Calculated properties

body-centered tetragonal indium, (001) surface plane, 11.2 Å slab
functional: WC
calculated band-gap energy: 0.0 eV
experiment: bulk In (I4/mmm): band gap = 0 eV (a metal, no gap)

Al2 As2 Ga1 Sb1 (space group I-4m2, No. 119), (100) surface plane, 4.2 Å slab
functional: HSE06@PBE
calculated band-gap energy: 1.9 eV

1T-Nb<sub>2</sub>CS<sub>2</sub>, nanosheet, thickness of 2 layers
functional: PBE+rVV10L
calculated band-gap energy: 0.0 eV
experiment: bulk Nb2CS2 (MXene): band gap = 0 eV (a metal, no gap)

chalcopyrite magnesium silicon arsenide, (110) surface plane, 6.3 Å slab
functional: DFT-r2SCAN
calculated band-gap energy: 0.6 eV
experiment: bulk MgSiAs2 (I-42d): optical gap = 1.83 eV (at an unstated temperature)

GaAlS3 (space group C2/m)
functional: DFT-PBEsol
calculated band-gap energy: 1.2 eV

orthorhombic germanium monoselenide
functional: DFT (LDA)
calculated band-gap energy: 0.6 eV
experiment: band gap = 1.16 eV (orthorhombic)

α-PbO2-type silicon dioxide
functional: DFT-HSE06
calculated band-gap energy: 7.8 eV
experiment: SiO2 (quartz, P3121): band gap = 9.0 eV (approximate)

Sb2 Sc2 Se3 Te3, nanosheet
functional: DFT-PBEsol
calculated band-gap energy: 0.7 eV

bismuth(III) telluride (space group R-3m, No. 166), nanosheet, thickness of 2 layers
functional: PBE0@PBE
calculated band-gap energy: 1.3 eV
experiment: Bi2Te3 (rhombohedral tetradymite, R-3m): band gap = 0.14 eV (film, 10 layers, 300 K, ARPES)

Ge1 S2 Se2 Sn1 (space group C2, No. 5)
functional: PBE+D3(BJ)
calculated band-gap energy: 1.6 eV

Au2 Ba1 (space group P6/mmm, No. 191), (11-20) surface plane, 9.6 Å slab
functional: DFT-PBE
calculated band-gap energy: 0.0 eV

Sc2AsPO8 (space group I-4m2)
functional: DFT-PBE
calculated band-gap energy: 3.9 eV

Al1 In4 P3 Sb2 (space group R3m, No. 160), (11-20) surface plane, 6.4 Å slab
functional: DFT (LDA)
calculated band-gap energy: 0.4 eV

O4 Si1 Sn1 (space group C2, No. 5)
functional: DFT-r2SCAN
calculated band-gap energy: 3.2 eV

zinc-blende mercuric selenide, (110) surface plane, 13.0 Å slab
functional: DFT-HSE06
calculated band-gap energy: 0.9 eV
experiment: bulk HgSe (F-43m): band gap = 0.0 eV (zero-gap material)

Mo1 Te4 W1, nanosheet
functional: DFT-PBEsol
calculated band-gap energy: 1.2 eV

B2Nb2S7O (space group Cm)
functional: PBE0@PBE
calculated band-gap energy: 1.7 eV

β-tin(IV) nitride
functional: DFT-HSE06
calculated band-gap energy: 1.4 eV
experiment: Sn3N4 (γ, spinel, Fd-3m): band gap = 1.55 eV

Ge1 Sb2 Se2 Te2 (space group R3m, No. 160)
functional: DFT-HSE06
calculated band-gap energy: 0.5 eV

NbN (space group I41md)
functional: DFT-PBE
calculated band-gap energy: 0.3 eV
experiment: NbN (Fm-3m): band gap = 0 eV (a metal, no gap)

Au1 Cs2 Cu1 O2 (space group C2/m, No. 12), (010) surface plane, 5.8 Å slab
functional: r²SCANh
calculated band-gap energy: 1.8 eV

wurtzite indium(III) antimonide, (10-10) surface plane, 4.0 Å slab
functional: DFT (LDA)
calculated band-gap energy: 1.1 eV
experiment: bulk InSb (cubic, F-43m): band gap = 0.18 eV (300 K)

Ni2 Pd4 Si3 (space group Amm2, No. 38), (010) surface plane, 21.2 Å slab
functional: DFT-PBE
calculated band-gap energy: 0.0 eV

Al2 Mg1, (11-20)-oriented slab, approximately 7 Å thick, {110} in cubic notation, with cadmium replacing the outermost aluminum
functional: DFT (LDA)
calculated band-gap energy: 0.0 eV

Ga1 In5 Se6 (space group Cm, No. 8)
functional: HSE06@PBE
calculated band-gap energy: 1.0 eV

rock-salt cesium iodide, (001) surface plane, 15.3 Å slab
functional: DFT-HSE06
calculated band-gap energy: 4.9 eV
experiment: bulk CsI (Pm-3m): band gap = 6.2 eV

Bi1 I1 O2 Sr1 (space group Cmcm, No. 63), (100) surface plane, 8.8 Å slab
functional: HSEsol
calculated band-gap energy: 1.9 eV

Ga2 Li2 O3 S1 (space group Pc, No. 7)
functional: HSE06@PBE
calculated band-gap energy: 4.4 eV

zinc-blende cadmium selenide, (110) surface plane, 6.6 Å slab
functional: DFT-PBE
calculated band-gap energy: 1.5 eV
experiment: bulk CdSe (zincblende, F-43m): band gap = 1.7 eV (300 K)

Al2InGaSb4 (space group P-42m)
functional: HSE06@PBE
calculated band-gap energy: 0.9 eV

chalcopyrite CuGaSe2 (space group I-42d)
functional: HSEsol
calculated band-gap energy: 1.0 eV
experiment: band gap = 1.68 eV (chalcopyrite, 300 K)

marcasite-type osmium diantimonide
functional: MS2
calculated band-gap energy: 0.3 eV
experiment: band gap = 0.2 eV